DFT results

Formula; Symmetry; System; Theory; Computed bandgap energy [eV]; experiment
orthorhombic Cs2K3NaH4Br2; Amm2, #38; -; HSE06 hybrid DFT; 3.41; -
tetragonal ScFeAu4; P4/mmm, #123; -; DFT-LDA; 0.00; -
MgCd4ZnSe6; P3m1; -; N12-SX; 1.85; -
antifluorite dicalcium silicide; -; -; HSE06 hybrid DFT; 1.02; Ca2Si (Pnma): band gap 0.9 eV (298 K, from conductivity slope or optical absorption edge, not stated which)
orthorhombic InAl3P2Sb2; Cmm2, #35; -; r2SCANh; 1.28; -
hexagonal WMo2Se2Te4; P-6m2, #187; -; DD-PBE0; 0.84; -
monoclinic MoSSe; P21/m, #11; -; r2SCAN+SOC; 0.00; MoSSe (P3m1): optical gap 1.78 eV (film, 1 layer, 0 K, photoluminescence of the neutral exciton)
monoclinic HgGa2PbBr4; C2/m, #12; -; r2SCAN meta-GGA; 1.57; -
monoclinic Sr4AgAu3Bi4; Cm, #8; -; HSE06 hybrid DFT; 0.00; -
rhombohedral SrPdBr6; R-3m, #166; -; SOGGA11-X; 2.82; -
orthorhombic In3AlAs2P2; Cmm2, #35; -; HSE06 hybrid DFT; 1.41; -
rhombohedral MgY4Zn2Al; R-3m, #166; -; HSE06 hybrid DFT; 0.00; -
cubic VRhSn; F-43m, #216; -; B1WC; 1.30; -
orthorhombic In2Ga3BN6; Pmm2, #25; -; r2SCAN meta-GGA; 1.01; -
Cd3Zn2Te5; R3m; -1.5% uniaxial strain along [11-20]; HSE06 hybrid DFT; 1.54; Zn0.40Cd0.60Te (alloy, F-43m): band gap 1.84 eV (film, 4.5 K, exciton photoluminescence plus binding energy)
monoclinic MgZn3SeSTe2; Pm, #6; -; HSEsol; 1.80; -
orthorhombic AlSc2In; Cmcm, #63; -; r2SCAN+rVV10+SOC; 0.00; -
tetragonal Sc2InGa2N5; I4mm, #107; -; HSEsol; 1.78; -
trigonal BaCa2Sb2; P-3m1, #164; -; HLE17; 1.82; -
tetragonal Na2SrSiO4; I-42m, #121; -; DD-RSH-CAM; 7.76; -
tetragonal LuZnAsO; P4/nmm, #129; -; DD-PBE0; 1.64; -
hexagonal CaCu3B2; P6/mmm, #191; -; GGA-PBEsol; 0.00; -
tetragonal Fe2PtPd; P4/mmm, #123; +1.6% isotropic strain within the (001) plane; r2SCAN meta-GGA; 0.00; -
monoclinic GaAl3N2P2; Pm, #6; +4.5% uniaxial deformation along [001]; GW (G0W0 from HSE06); 1.76; -
rhombohedral CaBi2S4; R-3m, #166; -; HSE06+D3(BJ); 1.74; -
dolomite-type BaB2SnO6; -; -; DD-RSH-CAM; 8.02; -
Hf2Sn3S4Se6; P3m1; -; PBEsol0; 1.71; -
trigonal CsKNa2Te2; P-3m1, #164; -; revPBE0+SOC; 3.45; -
tetragonal TiMo5Pt2; P-4m2, #115; -; r2SCAN meta-GGA; 0.00; -
orthorhombic TiSnS2Se2; Imm2, #44; at the lattice parameters of ZrSnS2Se2; HSE06 hybrid DFT; 0.66; -
trigonal Cd5ZnS6; P3m1, #156; -; HSE06 hybrid DFT; 2.19; -
HfNbRuZn; I4/mmm; +1.12% shear strain between [001] and [110]; r2SCAN+SOC; 0.00; -